Heusler ScPd$_2$In [Fm$\bar{3}$m, #225]; HSE; heat of formation: -1.03 eV/atom
2H-SiC [P63mc], +1.5% shear strain between [1-100] and [11-20]; r²SCAN (remark: without LO-TO splitting); highest phonon wavenumber at q = 0 (without LO–TO splitting): 847 cm⁻¹; vs experiment: unstrained SiC (3-layer polytype, F-43m): highest zone-centre phonon 795 cm⁻¹ (Raman)